First-principles data

Q: What does SevenNet-l3i5 (machine-learned potential) give for HfTi2O6 in C2/m?
A: The lowest Γ-point phonon frequency excluding acoustic modes (imaginary reported as negative) is -96.64 1/cm.

Task: estimate the HSE06 result for monoclinic Cu6AgNi in P2/m, No. 10 (under an applied pressure of 2.5 GPa).
Answer: volume per atom 12.3 Å^3/atom

Q: What does rev-vdW-DF2 give for SnSi3O6 in R-3?
A: The me* is 2.08 mₑ.

Q: What does LDA give for monoclinic Cs2S5 in C2/m, No. 12?
A: The formation energy per atom is -0.74 eV/atom.

Task: estimate the PET-MAD-S 1.6+D3(BJ) (machine-learned potential) result for triclinic GaSbO4 in P1, No. 1.
Answer: lowest Γ-point phonon frequency excluding acoustic modes (imaginary reported as negative) 61.19 1/cm

Task: estimate the PBEsol result for monoclinic W2Zr2N3 in C2/m, No. 12 (+0.8% uniaxial deformation along [100]).
Answer: calculated band gap 0.00 eV

Task: estimate the r2SCAN result for tetragonal CuRu2Zr3 in P4/mmm, No. 123.
Answer: formation energy per atom -0.52 eV/atom

Q: What does r2SCAN give for cubic Al4CoMgO8 in F-43m, No. 216?
A: The volume per atom is 9.5 Å^3/atom.

Q: What does evGW@r²SCAN give for trigonal ZrSe2O6 in P-3m1, No. 164?
A: The calculated band gap is 6.86 eV.

Task: estimate the MACE-MPA-0 (machine-learned potential) result for orthorhombic PdCo2Ti3Si3 in Amm2, No. 38 (remark: without LO-TO splitting).
Answer: top zone-centre optical mode 401 1/cm

Q: What does r2SCAN give for rhombohedral V2Sr3O8 in R-3m, No. 166?
A: The volume per atom is 14.1 Å^3/atom.
In experiments on it, the volume is 14.10 Å³/atom (diffraction).

Task: estimate the PBEsol result for tetragonal NiFe2W in P4/mmm, No. 123.
Answer: net spin moment 0.41 μB per atom